First-principles data

## B2 CoTi (Pm-3m)
revTPSS results
Ti spin moment: 0.06 Bohr magnetons
Co spin moment: 1.04 Bohr magnetons

## rhombohedral K₂Mg(CO₃)₂ (potassium magnesium carbonate) (R-3m)
r2SCAN+rVV10 results
ΔH_f: -2.11 eV/atom

## triclinic K₂Mn(SO₄)₂·2H₂O (P-1), on the r2SCAN+U structure
PBEsol with its own U and V results
Mn spin moment: 4.28 Bohr magnetons

## Fe2P-type Pt₂Ge
SCAN results
ΔH_f: -0.42 eV/atom

## monoclinic silver telluride
r2SCAN, corrected for spin-orbit coupling results
ΔH_f: -0.09 eV/atom
experiment: formation enthalpy = -37.2 kJ/mol (298 K)

## cervantite (antimony tetroxide)
r2SCAN+rVV10 results
theoretical electronic band gap: 2.66 eV
experiment: band gap = 3.26 eV (powder, UV-vis absorption at room temperature)

## CsCl-type CsI (Pm-3m)
SCAN results
K_0: 13 GPa
experiment: bulk modulus = 11.9 GPa (B2 (CsCl-type))

## zinc-blende CuCl (F-43m)
vdW-DF3-opt2 results
K_0: 56 GPa
experiment: bulk modulus = 38.1 GPa (powder, high-pressure neutron diffraction)

## CsCl-type MgY
PBE+D3 results
K_0: 42 GPa
experiment: bulk modulus = 42 GPa (Voigt average from measured stiffnesses)

## monoclinic Nb₃Se₅Cl₇ (P2₁/m)
vdW-DF-cx results
ΔH_f: -1.10 eV/atom

## monoclinic CoP₂ (cobalt diphosphide) (P2₁/c)
revPBE results
ΔH_f: -0.51 eV/atom

## cubic IrSb₃ (iridium triantimonide) (Im-3)
r2SCAN-L results
theoretical smallest direct band-gap energy E_g,dir: 0.14 eV

## Co3O4 (Fd-3m)
vdW-DF3-opt2 results
remark: in its own antiferromagnetic order
total magnetic moment per atom: 0.00 μB/atom

## B2 FeTi
AM05 results
c33: 419 GPa
c44: 78.1 GPa
c66: 78.1 GPa
experiment: C44 = 74.9 GPa (B2 (CsCl type), ultrasonic resonance and velocity)

## tetragonal TiBe₁₂ (titanium beryllide) (I4/mmm)
revTPSS results
cell length a: 7.314 Å
c-axis length: 4.130 Å
experiment: a = 7.36, c = 4.195 Å (ThMn12 type)

## orthorhombic yttrium orthoferrite (Pnma)
PBEsol+U, on the crystal relaxed again in that, with a U of 3.5 eV on Fe results
highest Γ phonon frequency (with NAC): 627 1/cm